Computed values

1. WC-type NbN (P-6m2), at 3 GPa: PBEsol volume per atom 11 Å^3/atom; vs experiment: NbN (P-6m2) at ambient pressure: volume 10.44 Å³/atom (diffraction)
2. body-centered cubic Nb, external pressure of 6 GPa: PET-OMat-S (machine-learned potential) volume per atom 18 Å^3/atom; vs experiment: Nb (Im-3m) at ambient pressure: volume 18.07 Å³/atom (diffraction)